First-principles data

BLYP run on Pd2CoSc3 (space group P4/mmm) finished: mean atomic volume = 17.9 Å³ per atom
BEEF-vdW run on Al3Ag (space group Pmmm) finished: mean atomic volume = 17.0 Å³ per atom
B3LYP run on β-PbO2 (space group P42/mnm), -0.75% uniaxial strain along [100] finished: mean atomic volume = 14.4 Å³ per atom [lab value: unstrained PbO2 (P42/mnm): volume = 13.88 Å³/atom (diffraction)]
r²SCAN run on Cu3SrBa2O6 (space group C2/m), (100) plane strained biaxially by +2.4% finished: mean atomic volume = 14.9 Å³ per atom
r²SCAN run on CoAgSn4 (space group P4/mmm) finished: mean atomic volume = 22.4 Å³ per atom
HSE12s run on SnZr2N (space group R3m) finished: mean atomic volume = 17.1 Å³ per atom
SCAN+rVV10 run on SbN (space group C2/m) finished: mean atomic volume = 30.5 Å³ per atom
GGA-PBEsol run on Ba3CaFe2S9 (space group P3m1) (remark: not the ground state) finished: mean atomic volume = 21.6 Å³ per atom
MS1 run on GaCsSbH (space group P3m1) finished: mean atomic volume = 29.2 Å³ per atom
HSE03 run on Ga2Au3Cu3 (space group Fmmm) (remark: doubtful: it relaxed to a cell whose proportions differ from the given one's by over 8%) finished: mean atomic volume = 15.1 Å³ per atom
GGA-PBEsol run on SnMgPb2Te4 (space group R3m), (11-20) plane strained biaxially by +2% finished: mean atomic volume = 31.7 Å³ per atom
PET-OMat-S (machine-learned potential) run on LuCsSeTe (space group R3m) finished: mean atomic volume = 35.2 Å³ per atom
SevenNet-0 (machine-learned potential) run on SnAuPd4 (space group C2/m), uniaxial strain ε = -0.75% along [001] finished: mean atomic volume = 16.7 Å³ per atom
r²SCAN run on AlCdCrF6 (space group P312) finished: mean atomic volume = 15.7 Å³ per atom
GFN1-xTB (tight binding) run on Pb5Se4Te (space group R-3m) finished: mean atomic volume = 26.8 Å³ per atom
r²SCAN run on Ga6ScHf2La3 (space group Cmmm) finished: mean atomic volume = 22.2 Å³ per atom
PET-MAD-S 1.6 (machine-learned potential) run on AlB2PAs2 (space group Imm2), pressure: 10 GPa finished: mean atomic volume = 14.5 Å³ per atom
HSE run on Ag2Cu3Ni (space group P-3m1) finished: mean atomic volume = 13.8 Å³ per atom
SOGGA11 run on CuAgAu (space group I4mm) finished: mean atomic volume = 16.0 Å³ per atom
PET-MAD-S 1.6 (machine-learned potential) run on MoN2 (space group P-6m2) finished: mean atomic volume = 9.3 Å³ per atom
GGA-PBEsol run on Ga4PAs3 (space group P-4m2) finished: mean atomic volume = 22.0 Å³ per atom
GGA-PBEsol run on InNbTa (space group I4mm) finished: mean atomic volume = 18.8 Å³ per atom
r2SCAN+rVV10 run on InAgAuCu (space group I-4m2) finished: mean atomic volume = 16.6 Å³ per atom
r²SCAN run on ZnZrHf (space group P63/mmc) finished: mean atomic volume = 19.6 Å³ per atom